Calculated properties

We ran GGA-PBE on AlNbC2 (space group P63mc) (on the lattice of GaNbC2) and found that its lowest q = 0 optical phonon frequency ν$_{opt}$ (minus sign if imaginary) is 86.24 1/cm.
When siderite (FeCO$_3$) (+1.6% biaxial strain in the (0001) plane, other dimensions held) is calculated with GGA-PBEsol, the mean density of states in a window of roughly ±0.2 eV centred on E$_F$ is 0.939 states/eV per atom, the spin polarization ratio near the Fermi energy is -100 %, the maximum site-projected spin moment is 3.418 Bohr magnetons, the strain energy is 4.771 meV/atom and the avg. in-plane stress (+ = tension) is 5.172 GPa. Experimentally, unstrained FeCO3 (calcite type, R-3c) has an ordered moment of 5 μB (for Fe, neutron diffraction).
When LiSb (space group P4/mmm) is calculated with LDA, the mean density of states in a window of roughly ±0.2 eV centred on E$_F$ is 0.286 states/eV per atom and the average Fermi velocity is 13.40 10⁵ m/s.
We ran PBE+U on Bi1 Ga1 Mn2 O5 (space group P6$_3$/mmc) and found that its lattice parameter a is 3.588 Å and its cell length c is 22.92 Å.
When Ge1 N4 Si1 Sn1 (space group Cm) is calculated with PET-OMAD-S (machine-learned potential), the bulk modulus B$_0$ is 231 GPa.
We ran GW (G0W0@PBE) on CsCl-type KCl (on the lattice of TlCl) and found that its calculated minimum direct band gap is 7.848 eV. When unstrained KCl (Fm-3m) is measured, the band gap is 8.7 eV.
We ran PBE0 on O6 Sn1 Sr2 Ti1 (space group Fm$\bar{3}$m) (+2% biaxial strain in the (001) plane) and found that its calculated minimum direct band gap is 5.365 eV.
When LiTaRu2 (space group Fm-3m) (on the lattice of LiWRu2) is calculated with GGA-PBEsol, the mean density of states in a window of roughly ±0.2 eV centred on E$_F$ is 0.778 states/eV per atom and the average Fermi velocity is 4.037 10⁵ m/s.
We ran r²SCAN on SnGeSi (space group P3m1) (-2.4% uniaxial strain along [0001]) and found that its mean density of states in a window of roughly ±0.2 eV centred on E$_F$ is 0.030 states/eV per atom, its strain energy is 6.297 meV/atom and its applied uniaxial stress (σ > 0 for tension) is -3.172 GPa.
We ran GGA-PBEsol on Fe4 Mn1 (space group Fmmm) and found that its atomic volume is 10.8 Å³/atom.
We ran MACE-MPA-0+D3(BJ) (machine-learned potential) on Hf3 S3 Se7 Zr2 (space group P3m1) (+1.5% biaxial strain in the (0001) plane) and found that its strain energy is 4.367 meV/atom and its avg. in-plane stress (+ = tension) is 1.916 GPa.
We ran GGA-PBE on CoFe (space group Imma) and found that its atomic volume is 11.4 Å³/atom. When CoFe (Pm-3m) is measured, the volume is 11.66 Å³/atom (diffraction).
When Li2CoNiO4 (space group Imma) is calculated with PBE+U, the atomic volume is 8.4 Å³/atom.
When D03 Ni$_3$Sn is calculated with GGA-PBE, the lattice parameter a is 5.937 Å, the calculated density is 9.355 g/cm³ and the mean NN distance is 2.571 Å. Experiment gives it a = 5.98 Å (diffraction).
When Cd3 F8 Sr1 (space group Pm$\bar{3}$m) (at 4 GPa) is calculated with PW91, the atomic volume is 13.8 Å³/atom.
We ran PET-OMAD-S (machine-learned potential) on Ge1 O5 Y2 (space group C2/c) (-0.8% biaxial strain in the (001) plane) and found that its atomic volume is 13.8 Å³/atom. In experiments on unstrained Ge1 O5 Y2 (C2/c), the volume is 14.09 Å³/atom (300 K, diffraction).